Simulation summary

| compound | symmetry | system | functional | remark | result | experiment |
|---|---|---|---|---|---|---|
| rock-salt ZrN | - | - | optB86b-vdW | - | theoretical Eg 0.00 eV | band gap = 0 eV (a metal, no gap) |
| VSi4C5 | Imm2, #44 | - | MACE-MPA-0 (machine-learned potential) | - | V/N 10.8 A^3/atom | - |
| BiSbSeTe2 | Imm2, #44 | +2.25% uniaxial strain along [100] | PET-OMAD-S (machine-learned potential) | - | V/N 29.9 A^3/atom | - |
| Hf3VCN3 | Amm2, #38 | no spin | r2SCAN | - | D(E) averaged from about 0.4 eV below to about 0.4 eV above EF 0.393 states/eV per atom | - |
| Cu2PdSn | P21/m, #11 | -0.5% biaxial strain in the (001) plane | PBEsol | - | V/N 14.4 A^3/atom | - |
| Pb2ZrTiO6 | R3m, #160 | - | r2SCAN+rVV10 | doubtful: it includes the strain energy of another functional's geometry | enthalpy of formation -2.72 eV per atom | - |
| HfVSe4 | Cmmm, #65 | - | MS2 | - | magnetic moment 0.19 Bohr magnetons per atom | - |
| Al2NP | P3m1, #156 | - | LDA | - | enthalpy of formation -0.86 eV per atom | - |